Simulation summary

At the r2SCAN level, RbLiRhF6(11-20) surface [P312] (t_film = 5.3 Å) shows a mean nearest-neighbor separation of 1.928 Å, a slab thickness between the outermost nuclei of 4.931 Å and a min. internuclear distance of 1.702 Å. At the vdW-DF-cx level, Mg3Sc3CuGe2 [P-62m] (remark: doubtful: it includes the strain energy of another functional's geometry) shows a formation enthalpy of -0.5 eV atom⁻¹. At the r2SCAN level, Fe3Pt4In [Pmmm] shows a lattice parameter a of 3.798 Å, a b of 3.965 Å, a unit-cell parameter c of 7.874 Å, a ρ_calc of 14.88 g/cm^3, a mean nearest-neighbor separation of 2.668 Å and an average distance d_avg from Fe to the 12 nearest atoms of 2.740 Å. According to sX-LDA, CdSn4Se5 [I4/m] (remark: doubtful: the cell's symmetry or starting geometry may have kept it from a lower structure) has a computed VBM–CBM gap of 0.2 eV. At the WC level, TiPdGe [P63mc] shows a DOS within ~0.2 eV of EF of 0.388 states/eV per atom. According to r2SCAN, alpha-UO3 [P-3m1] has an atomic volume of 13 Å³ per atom. Measurements on UO3 (Pm-3m) find a volume of 18.06 Å³/atom (diffraction). According to r2SCAN, the (10-11) surface of ZrCr6Ge6 [P6/mmm] (11.5 Å film) has a surface energy per unit area of 1.8 J/m^2. At the r2SCAN level, a Sn-on-Ga substitution in GaB4P5 [R3m] (substituted fraction x = 1/4) shows a DOS within ~0.4 eV of EF of 0.136 states/eV per atom. According to PBEsol, a Si-on-C substitution (next to 2 Mo, 1 Ti and 3 Zr) in Zr2TiMoC4 [P-1] (substituted fraction x = 1/16) has a DOS within ~0.4 eV of EF of 0.337 states/eV per atom. At the r2SCAN level, an Ag-on-Mg substitution in Mg2Al3B10 [P6/mmm] (x_Ag = 12.5%) shows a lattice parameter a of 3.023 Å, a unit-cell parameter c of 16.79 Å, a mean dopant–neighbour distance over the 12 closest atoms of 2.556 Å and a per-atom volume change ΔV/V0 of 0.787 %. According to r2SCAN, a neutral Al vacancy in Ag3GaAl2 [Pmmn] (24-atom cell) has a DOS within ~0.4 eV of EF of 0.274 states/eV per atom. At the PBEsol level, Mg2Cu4Si2S2SbTe5 [P1] (pair in the middle configuration) shows a pair interaction energy E_int (negative values indicate attraction) of -0.010 eV. At the HSE06+D3 level, LiYI2Br2 [P2/m] shows a lattice parameter a of 7.167 Å, a b of 4.186 Å, a unit-cell parameter c of 7.151 Å, a ρ_calc of 4.078 g/cm^3, a mean nearest-neighbor separation of 2.876 Å and an average distance d_avg from I to the 3 nearest atoms of 2.954 Å. At the r2SCAN level, S substituting for B (9-fold site) in Fe3B4 [Immm] (1 in 20) shows a lattice parameter a of 2.967 Å, a b of 2.975 Å, a unit-cell parameter c of 12.75 Å, a mean dopant–neighbour distance over the 2 closest atoms of 1.956 Å and a per-atom volume change ΔV/V0 of 3.811 %. According to r2SCAN, a Se-on-S substitution in BeCd3S4 [P-43m] (substituted fraction x = 1/16) has a lattice parameter a of 5.632 Å, a ⟨dNN⟩ at the dopant site of 2.288 Å and a per-atom volume change ΔV/V0 of 0.894 %. At the HSE06 level, Sn5Te6 [C2/m] shows a DOS within ~0.4 eV of EF of 0.438 states/eV per atom. According to MS0, ScZr2In3 [Cmmm] has a computed VBM–CBM gap of 0.0 eV. At the MS-PBEl level, Bi substituting for Mo (next to 4 S and 2 Se) in Ta2Mo3S5Se5 [P1] (1 in 6) (remark: doubtful: it includes the strain energy of another functional's geometry) shows a ΔE_sub of 4.4 eV. At the HISS+SOC level, BiSbSe2Te [P2_1/m] shows a computed VBM–CBM gap of 0.6 eV. Experiment gives BiSbSe2Te (alloy, R-3m) a band gap of 0.16 eV (300 K, onset of infrared transmittance). According to r2SCAN, a neutral Ag-on-Cu antisite in AgCu4Sn [F-43m] (24-atom cell) has a DOS within ~0.4 eV of EF of 0.354 states/eV per atom. According to HSE06, a neutral Zn antisite on the Ag site (site 1 of 7) in AuAg14Zn [Amm2] (32-atom supercell, referenced to the pure elements) (remark: doubtful: it includes the strain energy of another functional's geometry) has a defect formation enthalpy ΔHf of -0.2 eV. At the PBEsol level, AgCdInSe3(010) surface [Cm] (t_film = 6.4 Å) shows a computed VBM–CBM gap of 1.1 eV. At the HSE06 level, Sc2Co2Si [Immm] shows a DOS within ~0.2 eV of EF of 0.606 states/eV per atom. According to LDA, a neutral vacancy on the In sublattice (site 2 of 2) in RbYIn2I6 [R3] (cell size N_atoms = 30) (remark: doubtful: the moment doesn't fit the electron count, so bands are partly filled on this k-mesh) has a total spin magnetic moment of the cell of 0.768 μB and a highest spin moment of any atom of 0.232 μB.